Q: What does HSE06 give for rubidium metatitanate (P2_1/m, No. 11)?
A: The calculated band gap is 4.99 eV.

Q: What does r2SCAN give for neodymium hexaboride (Pm-3m, No. 221)?
A: The formation energy is -0.55 eV per atom.
As measured, it has a formation enthalpy of -327 kJ/mol, or -0.484 eV per atom (at 298 K).

Task: estimate the r2SCAN+rVV10 result for Rb2MgSnCl6 (P2_1, No. 4).
Answer: net magnetic moment 0.00 μB per atom

Q: What does PBEsol give for AcRhC (P4_2/mmc, No. 131)?
A: The resistivity at 300 K is 15.9 μΩ cm.